{"compound": "BiSbSeTe2", "space_group": "#11", "method": "r2SCAN+D4", "remark": "doubtful: it includes the strain energy of another functional's geometry", "ΔHf [eV/atom]": -0.23}
{"compound": "SnSi5", "space_group": "#36", "method": "LDA", "remark": "doubtful: the gap is so narrow that the bands may be inverted", "me* [m0]": 0.24}
{"compound": "Sc2CdS4 thiospinel", "method": "MACE-MPA-0 (machine-learned potential)", "ΔHf [eV/atom]": -1.57}
{"compound": "W3CP2", "space_group": "#155", "method": "PET-OMat-S (machine-learned potential)", "remark": "without LO-TO splitting", "highest Γ-point phonon frequency [cm-1]": 471}
{"compound": "Zr10CrSb5", "space_group": "I422", "system": "+2% uniaxial strain along [110]", "method": "PBEsol", "volume per atom [Å³/atom]": 21.2}
{"compound": "Ni2CuSn", "space_group": "P3m1", "system": "-4.5% biaxial strain in the (0001) plane, other dimensions held", "method": "LDA", "near-Fermi-level density of states (DOS, window half-width ≈ 0.4 eV) [states/eV per atom]": 0.531}
{"compound": "AlVSe4", "system": "sheet, -0.75% biaxial strain in its plane", "method": "HSE06", "remark": "doubtful: the step to a band edge, which was taken from another method's bands, may not hold here", "calculated electronic band gap [eV]": 0.00}
{"compound": "CdGeN2", "space_group": "P-6m2", "method": "rev-vdW-DF2", "D_calc [g/cm3]": 5.435, "average nearest-neighbor distance ⟨dNN⟩ [angstrom]": 2.014, "length of lattice vector a [angstrom]": 3.488, "unit cell dimension c [angstrom]": 6.177, "average of the 3 shortest interatomic distances from the Cd site [angstrom]": 2.014}
{"compound": "marcasite-type FeSe2", "system": "(010) in-plane biaxial strain of +1%", "method": "B3LYP", "calculated lowest direct band-gap energy E_dir [eV]": 2.434}
{"compound": "SrTi2SnO6", "space_group": "#123", "method": "r2SCAN", "remark": "doubtful", "hole conductivity effective mass (directional harmonic mean) [m0]": 0.826}
{"compound": "beta-Mg2Si", "method": "r2SCAN+D3(BJ)", "Hill-averaged shear modulus GH [GPa]": 53.62, "Young's modulus (Voigt–Reuss–Hill average) [GPa]": 124.6, "second-order elastic constant C11 [GPa]": 133.5, "second-order elastic constant C12 [GPa]": 25.50, "second-order elastic constant C44 [GPa]": 53.38, "experiment": "shear modulus = 47.6 GPa (Voigt average from measured stiffnesses), Young's modulus = 110 GPa (resonant ultrasound), C11 = 121 GPa (300 K), C12 = 22 GPa, C44 = 46.4 GPa"}
{"compound": "cubic SrTiO3", "system": "ε_[110] = +2.4%, uniaxial", "method": "PBEsol", "hole conductivity effective mass (directional harmonic mean) [m0]": 1.186, "E(ε) − E(0) [meV per atom]": 5.708, "tension-positive uniaxial stress [GPa]": 6.618}